formula & symmetry & system & theory & remark & result & lab value \\
\hline
monoclinic Pb4SSeTe2 & C2/m, No. 12 & - & DFT-PBE & - & calculated minimum direct band gap 0.642 eV & - \\
orthorhombic intermetallic Au2In & Amm2, No. 38 & - & PBE+D3(BJ) & doubtful: it includes the strain energy of another functional's geometry & heat of formation -0.10 eV atom⁻¹ & - \\
tetragonal Si3Sn & P-4m2, No. 115 & - & GFN1-xTB (tight binding) & - & elastic stiffness coefficient c44 38.37 GPa; Poisson's ratio from the Hill-averaged bulk and shear moduli 0.323; Vickers hardness H_V from an empirical formula 4.869 GPa; polycrystalline longitudinal sound velocity 5.939 km/s; transverse sound velocity v_t of the polycrystalline aggregate 3.037 km/s; Debye temperature (elastic) 350.7 K & - \\
hexagonal manganese monotelluride & P6_3/mmc, No. 194 & - & DFT (LDA) & - & bulk modulus B_0 52 GPa & MnTe (F-43m): bulk modulus = 37 GPa (film, from Brillouin-scattering elastic constants) \\
W2S3Se & - & two-dimensional structure & DFT-r2SCAN & doubtful & conduction band minimum below the vacuum level 3.70 eV & - \\
cubic Cs2PbGeI6 & Fm-3m, No. 225 & ε_biax = +3% in the (001) plane, all other strains zero & vdW-DF-cx & - & electron effective mass m* 0.13 m₀ & - \\
monoclinic intermetallic Au3Ag4In5 & Cm, No. 8 & biaxial ε_∥ = -0.75%, (010) plane & DFT-r2SCAN & - & maximum first-shell bond length around gold 3.068 Å; strain along the (010) plane normal 0.590 % & - \\
monoclinic intermetallic Co3Al4 & C2/m, No. 12 & - & DFT-PBEsol & - & density of states N(E) averaged over approximately E_F ± 0.2 eV 0.890 states/eV per atom & - \\
Ruddlesden–Popper SRO327 & I4/mmm, No. 139 & biaxial ε_∥ = -2.25%, (100) plane & DFT-PBE & - & density of states N(E) averaged over approximately E_F ± 0.4 eV 0.423 states/eV per atom; spin polarization around the Fermi energy -19.52 %; maximum local spin moment 1.273 μB; strain energy per atom 14.63 meV/atom; average of the two in-plane principal stresses (tension taken as positive) -7.374 GPa & - \\
trigonal Cu2GaAlO4 (copper gallium aluminum oxide) & P-3m1, No. 164 & - & DFT-PBEsol & doubtful & directional harmonic mean hole mass ⟨1/m_h*⟩⁻¹ 3.988 m₀ & - \\
SnSi2 & Imm2 & +2.25% shear strain between [010] and [001] & DFT-r2SCAN & - & directional harmonic mean hole mass ⟨1/m_h*⟩⁻¹ 0.151 m₀; strain energy per atom 2.337 meV/atom; shear stress component 1.349 GPa & - \\
hexagonal NaLiS2 (sodium lithium sulfide) & P6_3/mmc, No. 194 & ε_biax = +2.25% in the (0001) plane, all other strains zero & DFT (LDA) & - & calculated minimum direct band gap 0.892 eV & - \\
PtAuSn8 & C222 & - & SevenNet-0 (machine-learned potential) & - & heat of formation -0.21 eV atom⁻¹ & - \\
rhombohedral Li2TaAsO6 & R3, No. 146 & - & DFT-PBE & - & bulk modulus B_0 150 GPa & - \\
trigonal YScGaN3 (yttrium scandium gallium nitride) & P3m1, No. 156 & - & GW (G0W0@PBE) & - & calculated E_g 1.53 eV & - \\
hexagonal GaBNAs & P-6m2, No. 187 & ε_[11-20] = +2%, uniaxial & DFT (LDA) & - & lowest optical phonon frequency at Γ (imaginary shown as negative) 30.86 cm^-1 & - \\
cubic KBaSnNbO6 & F-43m, No. 216 & - & DFT-r2SCAN & doubtful & directional harmonic mean hole mass ⟨1/m_h*⟩⁻¹ 1.363 m₀ & - \\
hexagonal AgLiO (silver lithium oxide) & P6_3/mmc, No. 194 & - & DFT-PBE & - & lowest optical phonon frequency at Γ (imaginary shown as negative) -60.83 cm^-1 & - \\
tetragonal HfWO4 (hafnium tungsten oxide) & P4/mmm, No. 123 & ε_[001] = -1.5%, uniaxial & DFT-PBE & - & density of states N(E) averaged over approximately E_F ± 0.2 eV 0.614 states/eV per atom & - \\
trigonal intermetallic NbWMo & P3m1, No. 156 & - & PET-OMat-S (machine-learned potential) & - & cell volume per atom 16.6 Å³/atom & - \\
tetragonal intermetallic CoPd3 & P4/mmm, No. 123 & - & DFT-PBEsol & - & cell volume per atom 13.8 Å³/atom & - \\
hexagonal intermetallic ErGa2 & P6/mmm, No. 191 & - & SevenNet-0 (machine-learned potential) & doubtful: it relaxed to a cell whose proportions differ from the given one's by over 8% & cell volume per atom 20.6 Å³/atom & volume = 20.66 Å³/atom (diffraction) \\
orthorhombic TaSi5Ge6 & Pmm2, No. 25 & - & PET-OMAD-S (machine-learned potential) & - & heat of formation 0.25 eV atom⁻¹ & - \\
tetragonal intermetallic TaCo2Al & P4/mmm, No. 123 & ferromagnetic & DFT-r2SCAN & doubtful & heat of formation -0.37 eV atom⁻¹ & - \\
B2 YZn & Pm-3m & - & WC & without LO-TO splitting & maximum zone-center phonon frequency (no LO-TO splitting) 148 cm^-1 & - \\
tetragonal InAlSb2 (indium aluminum antimonide) & P-4m2, No. 115 & - & DFT-PBEsol & - & crystal density 5.026 g cm⁻³; average nearest-neighbour interatomic distance 2.716 Å; unit-cell parameter a 4.487 Å; cell length c 6.323 Å; shortest distance between indium and a neighbouring atom 2.805 Å & - \\
monoclinic sodium chromium oxide & C2/m, No. 12 & - & DFT-PBE & - & average distance from the Na site to its 6 nearest neighbors 2.369 Å & - \\
tetragonal SiS2 & I-42d & - & revPBE+D3(BJ) & doubtful: it relaxed to a cell whose proportions differ from the given one's by over 8% & calculated minimum direct band gap 2.784 eV & - \\
Ni4As3Bi & Pmm2 & -1% uniaxial strain along [100] & MACE-MPA-0 (machine-learned potential) & - & cell volume per atom 15.8 Å³/atom & - \\
LiNa2SbI6 & P4/m & - & DFT-PBE & - & G_VRH 4.30 GPa; Hill Young's modulus E_H 11.61 GPa; elastic stiffness coefficient c11 13.63 GPa; elastic stiffness coefficient c12 9.80 GPa; elastic stiffness coefficient c13 9.69 GPa & - \\
tetragonal Hf2Ti2VN5 (hafnium titanium vanadium nitride) & I4/mmm, No. 139 & - & MACE-MPA-0 (machine-learned potential) & - & lowest optical phonon frequency at Γ (imaginary shown as negative) 91.05 cm^-1 & - \\
hexagonal Ti3Co3GeSi2 & P-62m, No. 189 & ε_[1-100] = +2%, uniaxial & DFT-PBE & - & unit-cell parameter a 6.132 Å; cell length c 3.742 Å; crystal density 6.193 g cm⁻³; average nearest-neighbour interatomic distance 2.421 Å; minimum distance from Ge to its nearest neighbors 2.407 Å; maximum first-shell bond length around germanium 2.683 Å & - \\